DFT results

formula; space group; case; theory; remark; result; experiment
Th₃Si₂; P4/mbm; under biaxial strain of -1% in the (100) plane; r²SCAN; -; V/N 25.4 Å3/atom; unstrained Th3Si2 (P4/mbm): volume 25.50 Å³/atom (diffraction)
TaVSe₅; I4mm; -; PBE; -; total magnetic moment per atom 0.05 μB per atom; -
rock salt MgS; -; under biaxial strain of +1.5% in the (111) plane; GW (G0W0 from PBE); -; calculated E_gap 4.07 eV; -
MgAl₄GeN₆; Cm; -; PET-OMAD-S (machine-learned potential); -; lowest Γ-point phonon frequency excluding acoustic modes (imaginary reported as negative) 199.7 cm-1; -
LiAuB₂C₂; Imm2; -; PBEsol; -; formation energy per atom 0.09 eV per atom; -
TaSiC₂; P3m1; under biaxial strain of +0.75% in the (0001) plane; PBE; -; "DOS within ~0.2 eV of EF 0.207 states/eV per atom; strain energy per atom 1.654 meV atom⁻¹; direction-averaged in-plane stress σip (positive for tension) 2.958 GPa"; -
Nb₂O₅; Cmmm; -2.4% [100] uniaxial strain; PBE; -; "cell parameter a 3.759 Å; cell length b 13.38 Å; lattice parameter c 3.886 Å; ρ 4.519 g/cm³; mean nearest-neighbor separation 1.936 Å; distance from niobium to the closest atom in its first coordination shell 1.910 Å"; unstrained Nb2O5 (phase not stated): density 4.47 g/cm³ (theoretical (fully dense))
AgLiS; Cmcm; under biaxial strain of +2% in the (010) plane; HSE06@PBE; -; calculated smallest direct gap 3.075 eV; -
cubic AlP; -; -; PET-OMAD-S+D3(BJ) (machine-learned potential); -; bulk modulus B 88 GPa; bulk modulus 95 GPa
Cs₃Bi; Fm3̄m; -; HSE06+D3(BJ); -; calculated smallest direct gap 1.177 eV; -
V₂SSe₃; -; 2D slab, with the lattice vectors of W₂SSe₃; PBE; -; total magnetic moment per atom 0.31 μB per atom; -
Al6P2As3Sb; P3m1; -; LDA; -; DOS within ~0.4 eV of EF 0.311 states/eV per atom; -
CuGaPCl; I2₁2₁2₁; under biaxial strain of -1% in the (100) plane; PBEsol; -; "first-shell Cu bond distance (max.) 2.198 Å; relative change in the (100) interplanar spacing 1.339 %"; -
CsSnI₃; Pm3̄m; with the lattice vectors of CsSnBr₃; PBEsol+D3(BJ); -; bulk modulus B 43 GPa; -
WSTe; -; sheet, +0.5% biaxial strain in its plane; r²SCAN; doubtful; electron affinity 3.22 eV; -
Ta5Mo3; R32; -; PBEsol; -; calculated E_gap 0.00 eV; -
WMoN2; P3m1; -2% biaxial strain in the (10-10) plane; PET-MAD-S 1.6 (machine-learned potential); -; V/N 11.7 Å3/atom; -
CdHgZnTe₃; P3m1; under biaxial strain of -1.2% in the (0001) plane; PBEsol; -; V/N 31.7 Å3/atom; -
wurtzite MgTe; -; under biaxial strain of +3% in the (101̄0) plane, other dimensions fixed; GW (G0W0 from PBEsol); -; calculated smallest direct gap 3.136 eV; unstrained MgTe (β, wurtzite, P63mc): band gap 3.49 eV (direct)
hcp Cd; -; under biaxial strain of +2% in the (0001) plane; r²SCAN; without LO-TO splitting; highest phonon wavenumber at q = 0 (without LO–TO splitting) 98 cm-1; -
ZrCo₆Ge₃Si₃; P6̄m2; under biaxial strain of +2.4% in the (0001) plane, other dimensions fixed; r²SCAN; doubtful; strain energy per atom 17.63 meV atom⁻¹; -
LiBiCl₄; C2/m; -; SevenNet-l3i5+D3(BJ) (machine-learned potential); without LO-TO splitting; highest phonon wavenumber at q = 0 (without LO–TO splitting) 275 cm-1; -
MgZnO₂; C2/m; -; PBEsol; -; static relative permittivity 16.1; -
Hf2ZrTiO8; P-42m; -1.2% biaxial strain in the (001) plane; r²SCAN; -; me* 2.13 mₑ; -
TiSi₂O₆; C2; -; RPBE; -; hole effective mass mh* harmonically averaged over directions 2.886 mₑ; -
Ni₃Pt; Fm3̄m; -; PBE; -; "DOS within ~0.2 eV of EF 1.662 states/eV per atom; average electron speed at the Fermi level 2.310 10⁵ m/s; spin polarization P close to the Fermi level -49.79 %; largest local spin magnetic moment μ_spin 0.634 μB"; -
ZnCdO2; Cm; -1% biaxial strain in the (010) plane; PET-OMAD-S (machine-learned potential); -; V/N 13.7 Å3/atom; -
AuAg₃Sn₄; P2/m; -; PET-OMAD-S (machine-learned potential); -; V/N 22.5 Å3/atom; -
HfZrO₄; Pmmn; under biaxial strain of +1.5% in the (001) plane; PET-OMAD-S (machine-learned potential); -; "strain energy per atom 8.362 meV atom⁻¹; direction-averaged in-plane stress σip (positive for tension) 7.996 GPa"; -
α-Si3N4; P31c; -; PBEsol; -; bulk modulus B 227 GPa; bulk modulus 228.5 GPa (α)
HfZr₃O₈; Cmmm; P = 6 GPa; PET-MAD-S 1.6 (machine-learned potential); -; V/N 10.6 Å3/atom; -
SnSiO₄; Fmmm; -; PBE; -; V/N 23.3 Å3/atom; -